DFT results

Crystal & Symmetry & System & experiment & Functional & Remark & Result \\
\hline
Mo$_2$CrRhN & P4/mmm & - & - & MACE-MPA-0 (machine-learned potential) & - & shear modulus (Hill average) 93.82 GPa; Young's modulus (Hill average) 250.6 GPa; elastic constant C11 470.6 GPa; elastic constant C12 167.8 GPa; elastic constant C13 162.0 GPa; elastic constant C33 373.6 GPa \\
TiCo$_2$Al$_5$ & P2/m & - & - & MACE-MPA-0 (machine-learned potential) & - & shear modulus (Hill average) 47.80 GPa; Young's modulus (Hill average) 127.9 GPa; Poisson's ratio (Hill average) 0.337; longitudinal speed of sound in a polycrystal 6.580 km/s; transverse speed of sound in a polycrystal 3.260 km/s; elastic Debye temperature 453.4 K \\
Hg2CdSTe2 & I-4m2 & - & - & HSE12 & - & calculated band gap 0.80 eV \\
Zr2IrCo & R-3m & +2.25% shear strain between [110] and [001] & - & r2SCAN & - & density of states within about 0.4 eV of the Fermi level 0.494 states/eV per atom; largest spin moment on one atom 1.602 μB \\
Ru$_3$Ir$_3$Co & Cm & spins 120° spiral & - & LDA & - & density of states within about 0.4 eV of the Fermi level 1.145 states/eV per atom; largest spin moment on one atom 0.217 μB \\
zinc germanium phosphide (ZnGeP$_2$) & Aem2 & - & ZnGeP2 (I-42d): volume = 20.05 Å³/atom (diffraction) & r2SCAN & - & volume 20.0 Å³/atom \\
PdSnSe$_4$ & C2/m & started as C2/m & - & rVV10 & - & bulk modulus 46 GPa \\
Ni$_2$In$_3$ & P$\bar{3}$m1 & -1.2% uniaxial strain along [0001] & unstrained Ni2In3 (P-3m1): volume = 17.65 Å³/atom (diffraction) & SG4 & - & volume 17.3 Å³/atom \\
HfTiCoSi$_2$ & I$\bar{4}$m2 & - & - & PBEsol & - & energy of formation -0.31 eV/atom \\
TiAg & P4/mmm & - & volume = 17.17 Å³/atom (diffraction) & PBEsol & - & volume 16.3 Å³/atom \\
Ir$_3$Fe & Cmcm & +1% biaxial strain in the (001) plane & - & PBEsol & - & volume 13.5 Å³/atom \\
Pd$_7$Ni$_2$Sn$_2$Sb & P$\bar{3}$m1 & at 8 GPa & - & r2SCAN & - & calculated band gap 0.00 eV \\
Ru$_3$Cu$_2$ & R$\bar{3}$m & - & - & HSE12 & - & density of states within about 0.2 eV of the Fermi level 0.772 states/eV per atom \\
ScPdSn & P$\bar{6}$2m & -1% uniaxial strain along [0001] & - & r2SCAN & - & density of states within about 0.2 eV of the Fermi level 0.314 states/eV per atom; energy relative to the unstrained cell 0.497 meV/atom; uniaxial stress, positive in tension -0.732 GPa \\
BaPb$_2$Te$_3$ & P$\bar{3}$m1 & -1% biaxial strain in the (0001) plane & - & GW (G₀W₀@HSE06) & - & onset of strong absorption (10 per μm) 2.536 eV; reflectance at 589 nm 37.05 %; refractive index at 589 nm 4.111; extinction coefficient at 589 nm 0.025; refractive index at 193 nm 0.850; extinction coefficient at 193 nm 1.361 \\
zinc tin antimonide (ZnSnSb$_2$) & I$\bar{4}$2d & +1.6% uniaxial strain along [110] & unstrained ZnSnSb2 (I-42d): band gap = 0.4 eV & r2SCAN & doubtful: the gap is so narrow that the bands may be crossed or inverted & calculated smallest direct gap 0.112 eV \\
Hf$_2$FePdP$_2$ & P$\bar{4}$m2 & - & - & RPA@r2SCAN & - & energy of formation -0.76 eV/atom \\
h-BN-type zinc oxide & - & - & ZnO (P63mc): band gap = 3.25 eV (direct) & sX-LDA & - & calculated band gap 2.83 eV \\
CuGaTeS & Cc & +2% biaxial strain in the (001) plane, other dimensions held & - & PBEsol & doubtful: two programs disagree under PBEsol & energy relative to the unstrained cell 7.602 meV/atom \\
LiLuPdGe & F-43m & - & - & optB86b-vdW & - & lowest optical phonon at the zone centre (negative if imaginary) 143.9 cm⁻¹ \\
Mn$_2$Co$_3$Ge & P$\bar{3}$m1 & at 6 GPa & - & r2SCAN & - & net moment 1.50 μB/atom \\
CaCu$_2$Se$_2$ & P$\bar{3}$m1 & - & - & HSE06 & - & calculated smallest direct gap 1.827 eV; hole mass (harmonic mean over directions) 0.331 m_e \\
ordered Ti$_{0.25}$Zr$_{0.75}$S$_{0.25}$Se$_{1.75}$ & P3m1 & +3.6% biaxial strain in the (0001) plane & - & HSE06+D3 & - & strain normal to the (0001) plane -1.430 % \\
Li$_2$CaAg$_2$Sb$_2$ & R$\bar{3}$m & - & - & PET-OMAD-S (machine-learned potential) & - & energy of formation -0.57 eV/atom \\